DFT results

V3Mo2 (space group No. 166), 6 GPa / PBEsol / minimum optical phonon frequency ω_min at the Γ point (imaginary modes negative) 215.4 cm⁻¹
TiPdGe (space group F-43m) / PBEsol / static k value 26
Ca5VO6 (space group C2/m) / PBEsol (remark: not the ground state) / magnetic moment per atom 0.2 μB/atom
GdZn2Al2 (space group I4/mmm) / r2SCAN / formation energy per atom -0.5 eV atom⁻¹
TiTa3Nb2C6 (space group P3m1) / AM05 / formation energy per atom -0.7 eV atom⁻¹
Si-III / PET-OMat-S (machine-learned potential) / V/N 18 Å³ per atom; vs lab value: volume 18.26 Å³/atom (diffraction)
GaAl5P5As (space group No. 8), 2 GPa / GFN1-xTB (tight binding) / V/N 21 Å³ per atom
BaCu2As2 (space group No. 129), +1.2% shear deformation between [001] and [100] / HSE03 / theoretical VBM–CBM gap 0.0 eV
K2BiO3F (space group No. 107) / PBEsol (remark: without LO-TO splitting) / highest optical phonon frequency at Γ 598 cm⁻¹
Ti4S5O (space group No. 5) / LDA (remark: doubtful: it includes the strain energy of another functional's geometry) / energy relative to the composition-weighted average of Ti2O3 and Ti2S3 in their Immm forms 106.7 meV atom⁻¹
Ti4NbWAl6 (space group C2/m) / HSE06 / density of states within about 0.4 eV of the Fermi energy 0.497 states/eV per atom / arithmetic mean of the Voigt and Reuss shear moduli 71.91 GPa / E_VRH 184.2 GPa / Poisson's ratio (Voigt–Reuss–Hill average) 0.281 / aggregate compressional wave velocity V_P 6.550 km s⁻¹ / polycrystalline transverse sound velocity 3.614 km s⁻¹
CuAl2SeTe3 (space group P1) / MACE-MPA-0 (machine-learned potential) / B_0 25 GPa
BaMg2S3 (space group No. 71) / HSE06 / formation energy per atom -1.8 eV atom⁻¹
inverse Heusler Fe2CoSi (space group F-43m) / PBEsol / magnetic moment per atom 1.2 μB/atom; vs lab value: saturation moment per atom 1.248 μB (inverse Heusler Xa (Hg2CuTi type))
WMo3Se8 (space group P-6m2), +0.75% uniaxial strain along [11-20] / rVV10 / V/N 21 Å³ per atom
MnWB4 (space group No. 71) / r²SCAN+rVV10 (remark: doubtful: the cell and its end members may not have kept one structure) / energy relative to the composition-weighted average of MnB2 and WB2 in their P6/mmm forms -47.12 meV atom⁻¹
Ta3W2V (space group P4/mmm) / PBEsol / V/N 16 Å³ per atom
ordered CuGa0.5Al0.5Se2 (space group No. 121) / PBEsol / arithmetic mean of the Voigt and Reuss shear moduli 29.40 GPa / E_VRH 77.70 GPa / elastic stiffness c11 96.56 GPa / elastic stiffness c12 61.27 GPa / elastic stiffness c13 59.91 GPa
W2Pt (space group No. 140) / PBEsol (remark: without LO-TO splitting) / highest optical phonon frequency at Γ 281 cm⁻¹
Ta2CoAl3 (space group R-3m), at 7.5 GPa / r²SCAN+rVV10 / density of states within about 0.2 eV of the Fermi energy 0.720 states/eV per atom
CGe2Si5 (space group No. 156), +2.25% shear deformation between [11-20] and [1-100] / r2SCAN / minimum optical phonon frequency ω_min at the Γ point (imaginary modes negative) 77.26 cm⁻¹
Sc2GeSe (space group No. 194), keeping the Sc2GeTe lattice / PBEsol / minimum optical phonon frequency ω_min at the Γ point (imaginary modes negative) 61.95 cm⁻¹
BaVF6 (space group No. 166) / r2SCAN / formation energy per atom -3.6 eV atom⁻¹
chalcopyrite CdGeP2 / HSE06 / theoretical VBM–CBM gap 1.7 eV; vs lab value: band gap 1.8 eV